First-principles data

Crystal  Space group  System  observed  Theory  Computed band gap [eV]
Na2YAgI5Br  P1  -  -  revM06  5.82
Fr2CuAgTiTe4  C222  -  -  PBEsol  0.97
Mo2NiRh  Pmm2  -  -  HSE06  0.00
ScAgSSe  Cm  -  -  PBEsol  0.46
InGaP2  P-4m2  2 + 2 superlattice  Ga0.5In0.5P (alloy, F-43m): band gap 1.9 eV (298 K, direct, random alloy (disordered Ga/In))  HSE06  1.86
AuAlS2  R-3m  -  -  HSE06  2.51
Ba2MgH6  P-3m1  -  -  OFR2  3.15
NaTe  C2/m  -  -  HSE06  1.20
LaYCu2  Amm2  -  -  HISS  0.00
NiAu2Zn  Fm-3m  -  -  HISS  0.00
Sc2CuAgSn2S6  Cm  -  -  HSE06  1.59
SrCuSeF  P4/nmm  +2% uniaxial strain along [110]  SrCuSeF (P4/nmm): optical gap 2.8 eV (at an unstated temperature, by optical transmission, on a film)  HSE06  2.39